Benchmark for C4H2N2O4 (P212121)

Volume: calculated: r²SCAN+rVV10 9.48 Å³/atom | experiment: 9.84 Å³/atom (2 K, diffraction)